Pt3In2 (P6_3/mmc), Lu at the In position (Lu_In) (site 1 of 3), 1/16 substitution by PBEsol => substitutional energy -1.64 eV
Be4CdZn3Te8 (P3m1), Bi substituting for Zn (site 2 of 3), 16.7% Bi by HSE06 (remark: doubtful: the moment doesn't fit the electron count, so bands are partly filled on this k-mesh) => calculated gap between the highest occupied and lowest unoccupied levels 0.000 eV, net magnetic moment of the simulation cell (spin only) 0.778 μ_B, largest local magnetic moment (spin contribution) 0.235 μ_B
SrPd2Bi (R-3m) by r2SCAN+SOC (remark: doubtful) => electronic density of states near the Fermi level (within about 0.4 eV) 0.459 states/eV per atom
Ag4Zn5Al (P4/mmm), (110) face, 7.9 Å thick film by HSE06 => calculated band gap 0.00 eV
Ta5Mo3 (P4/mmm), (110) face, 11.4 Å thick film by r2SCAN => surface energy 2.73 J/m²
CaTaIr (P4/nmm), (100) face, 8.9 Å thick film by PBEsol => electronic density of states near the Fermi level (within about 0.2 eV) 1.086 states/eV per atom
Fr2AgAuCl6 (I4/mmm), (100) face, 7.2 Å thick film by r2SCAN => surface energy 0.16 J/m²
LaRu2SiAs (I4mm) by r2SCAN => E_f -0.95 eV atom⁻¹
TiCu2Ge (P4/mmm) by PBEsol => electronic density of states near the Fermi level (within about 0.4 eV) 0.583 states/eV per atom
BaFeCuGa5 (C2/m) by PET-OMat-S (machine-learned potential) => transverse elastic wave velocity in the polycrystal 2.288 km/s, θ_D^el 282.0 K
Zn8SSe7 (P1) by HSE06 => calculated widest DOS gap near the Fermi level E_F 2.544 eV, calculated gap between the highest occupied and lowest unoccupied levels 2.544 eV
Mo5Ag (C2/m), (100) surface, 7.7 Å film by r2SCAN => surface energy 2.66 J/m²
Co2B (I4/mcm) by MACE-MPA-0 (machine-learned potential) => atomic volume 8.6 Å³/atom [experimental value: volume = 8.85 Å³/atom (diffraction)]
ZrPtGe (P63mc) by HSEsol => electronic density of states near the Fermi level (within about 0.4 eV) 0.198 states/eV per atom
Ba3Cr2S6 (R-3c), Sb at the S position (Sb_S), 1/24 substitution by HLE16 (remark: not the ground state) => net magnetic moment of the simulation cell (spin only) 25 μ_B, largest local magnetic moment (spin contribution) 3.813 μ_B
Co4Ni, (110)-cut slab, roughly 8 Å in thickness, a {210} face of the cubic parent, outermost cobalt substituted with ruthenium by mBEEF => electronic density of states near the Fermi level (within about 0.2 eV) 0.743 states/eV per atom, spin polarization near E_F -48.61 %, largest local magnetic moment (spin contribution) 1.984 μ_B
Ge2PtS2Te2 (C2/m), sheet, 1 layer by LDA => ionization potential (IP) 5.88 eV
K2CuIrH6 (P-3m1), (11-20) face, 11.3 Å thick film by PBEsol => EA 2.00 eV
B20 PtAl (P213), Mg substituting for Al, 1 in 16 by PBEsol => electronic density of states near the Fermi level (within about 0.4 eV) 0.282 states/eV per atom
AgCuSb (I4/mmm), (100) face, 4.2 Å thick film by r2SCAN => vacuum work function 4.15 eV
Mg2YSi2 (P2/m), As at the Si position (As_Si), 1/12 substitution by PBEsol => substitutional energy -0.45 eV
Ba2NiN2 (I4/mmm) by PBEsol => largest local magnetic moment (spin contribution) 0.940 μ_B
L21 TiPd2In by PBEsol => bulk modulus 163 GPa
langasite-type Ca3Al3Si2TaO14, Cd at the Al position (Cd_Al), 1/9 substitution by r2SCAN (remark: doubtful: the cell isn't fully relaxed) => net magnetic moment of the simulation cell (spin only) 1 μ_B, largest local magnetic moment (spin contribution) 0.233 μ_B